| formula | symmetry | system | functional | remark | result | experimental value |
|---|---|---|---|---|---|---|
| vacancy-ordered double perovskite caesium hexachloroplumbate(IV) | - | - | MS2 | - | calculated energy gap 1.81 eV | - |
| MoCs2F5 | P4/mmm, no. 123 | (001) biaxial strain, ε = -1.5% | DFT (PBEsol) | not the ground state | lowest zone-centre optic mode frequency (negative when imaginary) 45.70 1/cm | - |
| Cu2RhPt | Fm-3m, no. 225 | - | DFT (PBEsol) | - | heat of formation 0.05 eV/atom | - |
| Hf3ScN4 | Cmmm, no. 65 | - | DFT (PBEsol) | - | ρ(300 K) 11.9 uOhm cm | - |
| ScAl2N3 | Imm2 | - | DFT-LDA | - | calculated energy gap 2.51 eV | - |
| aluminium nitride (AlN) | F-43m, no. 216 | -0.5% uniaxial strain parallel to [111] | PBEsol+D3(BJ) | - | volume 10.4 Å3/atom | unstrained AlN (P63mc): volume 10.43 Å³/atom (diffraction) |
| MgCa2S3 | Cc, no. 9 | - | r2SCAN meta-GGA | - | calculated density 1.987 g/cc; mean nearest-neighbour distance 2.546 Å; unit cell dimension a 7.392 Å; lattice constant b 13.02 Å; c-axis lattice parameter 7.320 Å; lattice parameter β (conventional cell) 107.8 deg | - |
| NiRh3Ca2 | R-3m, no. 166 | +2% uniaxial strain parallel to [1-100] | r²SCAN+rVV10 | - | volume 16.8 Å3/atom | - |
| Pb2Mn2Y | I4/mmm, no. 139 | - | DFT-LDA | not the ground state | density of states within about 0.2 eV of the Fermi energy 0.609 states/eV per atom; spin polarisation in the vicinity of the Fermi level -28.51 %; largest local spin magnetic moment μ_spin 2.304 μ_B | - |
| CuYSe2 | C2/m, no. 12 | - | r2SCAN meta-GGA | - | unit cell dimension a 14.56 Å; lattice constant b 4.070 Å; c-axis lattice parameter 7.087 Å; calculated density 5.561 g/cc; mean nearest-neighbour distance 2.552 Å; lattice parameter β (conventional cell) 118.0 deg | CuYSe2 (trigonal, P-3): density 5.57 g/cm³ (X-ray) |
| Ga4NP2Sb | P-4m2, no. 115 | - | DFT (PBEsol) | - | heat of formation -0.14 eV/atom | - |
| GaBiAg2Te4 | I-4, no. 82 | - | DFT (PBEsol) | - | heat of formation -0.09 eV/atom | - |